DFT results

1. BaHfSi3O9 [P-6c2]: mBJ calculated band gap 7.3 eV
2. Pb2ZrVS6 [P-3m1, No. 164]: DFT (PBE) volume 25 Å³/atom
3. 2H-CuInO2 [P63/mmc]: PW91 calculated band gap 0.1 eV
4. La2ScAlO6 [P-6m2]: AM05 hole mass (harmonic mean over directions) 2.101 m_e
5. K2NaNi2O4 [C2/c, No. 15]: PBE+U largest spin moment on one atom 1.730 μB
6. BiRuAl2O6 [R3, No. 146]: SevenNet-0 (machine-learned potential) volume 11 Å³/atom
7. VNbO4 [Cmmm, No. 65]: SCAN magnetic moment 0.3 μB/atom
8. NbMo3S8 [Pmm2, No. 25]: r2SCAN+rVV10 density of states within about 0.4 eV of the Fermi level 0.222 states/eV per atom
9. PbMnCl2I2, atomically thin sheet: DFT (PBEsol) (remark: doubtful) electron effective mass 2.09 m_e
10. HfNbN2 [P-6m2], on the lattice of HfZrN2: SCAN (remark: doubtful) mean Fermi velocity 4.228 10⁵ m/s
11. Ti2Nb3Mo3 [Pmm2, No. 25], ε_biax = -1.2% in the (010) plane: PET-MAD-S 1.6 (machine-learned potential) energy relative to the unstrained cell 2.276 meV/atom, mean in-plane stress, positive in tension -1.900 GPa
12. MoWO5 [Amm2, No. 38]: HSEsol calculated band gap 0.0 eV
13. K2Ca2AsBi [P4mm], on the lattice of K2Ca2AsSb: MACE-MPA-0 (machine-learned potential) shear modulus (Hill average) 12.80 GPa, Young's modulus (Hill average) 33.10 GPa, elastic constant C11 48.84 GPa, elastic constant C12 12.11 GPa, elastic constant C13 19.15 GPa, elastic constant C33 41.01 GPa
14. MgNi2O3 [P-3m1, No. 164]: DFT (PBEsol) (remark: doubtful: the gap is so narrow that the bands may be inverted) hole mass (harmonic mean over directions) 1.389 m_e
15. BaAs2 [P6/mmm], on the lattice of BaSi2: DFT (PBE) (remark: doubtful) mean Fermi velocity 6.663 10⁵ m/s
16. chromium silicon tritelluride (CrSiTe3), atomically thin sheet: RPBE ionization potential 4.8 eV
17. MoSTe [P3m1, No. 156]: hybrid DFT (HSE06) (remark: doubtful: the step to a band edge, which was taken from another method's bands, may not hold here) calculated band gap 0.0 eV
18. P2MnFeO6 [R3m, No. 160]: revPBE magnetic moment 0.1 μB/atom
19. WSnTe4 [P3m1, No. 156]: rVV10 density of states within about 0.2 eV of the Fermi level 0.685 states/eV per atom
20. ordered Mg0.25Zn0.75Te [Cm, No. 8]: HSE06@PBE calculated smallest direct gap 1.970 eV [lab value: Mg0.25Zn0.75Te (alloy, F-43m): band gap 2.4 eV (UV-vis-NIR transmittance)]
21. zinc orthosilicate-II, ε_biax = -1.5% in the (001) plane: rigid-ion Morse (force field) volume 11 Å³/atom [lab value: unstrained Zn2SiO4 (R-3): volume 12.46 Å³/atom (diffraction)]
22. FeCoNiAl [P4mm, No. 99]: DFT (PBE) density of states within about 0.2 eV of the Fermi level 0.848 states/eV per atom, mean Fermi velocity 2.464 10⁵ m/s, spin polarisation near the Fermi level -57.13 %, largest spin moment on one atom 2.755 μB
23. Zr3Ti4N7 [C2/m, No. 12]: WC formation energy -2.1 eV/atom
24. NbWCo4 [F-43m, No. 216], uniaxially strained by +3% along [001]: AM05 (remark: doubtful) largest spin moment on one atom 0.000 μB
25. SrHfZn2 [P4/mmm, No. 123], uniaxially strained by -2% along [001]: SevenNet-0 (machine-learned potential) volume 23 Å³/atom
26. TaSnSe4, atomically thin sheet, in-plane ε_xx = ε_yy = -1%: PET-MAD-S 1.6 (machine-learned potential) energy relative to the unstrained cell 2.057 meV/atom, mean in-plane stress, positive in tension -0.793 N/m
27. Sc2SeTe2, atomically thin sheet: DFT (PBEsol) lowest optical phonon at the zone centre (negative if imaginary) 54.09 cm⁻¹
28. ordered PdGe0.4Si0.6 [C2/m, No. 12], 2 GPa: DFT (PBEsol) (remark: doubtful: the average over energy may be far from the value at the Fermi level itself, and can even change the other way) density of states within about 0.2 eV of the Fermi level 0.326 states/eV per atom
29. Cd2ZnSe3 [P3m1, No. 156]: Stillinger-Weber (force field) shear modulus (Hill average) 30.11 GPa, Young's modulus (Hill average) 77.00 GPa, elastic constant C11 107.9 GPa, elastic constant C12 39.79 GPa, elastic constant C13 32.85 GPa, elastic constant C33 96.35 GPa
30. lanthanum vanadium trioxide (LaVO3) [Pnma, No. 62], ε_biax = +1% in the (001) plane: DFT-LDA magnetic moment 0.4 μB/atom
31. Sc4BN5 [R-3m, No. 166]: MACE-MPA-0 (machine-learned potential) (remark: without LO-TO splitting) highest zone-center phonon 658 cm-1
32. In2AlNSb2 [P3m1, No. 156]: MACE-MPA-0 (machine-learned potential) lowest optical phonon at the zone centre (negative if imaginary) 29.94 cm⁻¹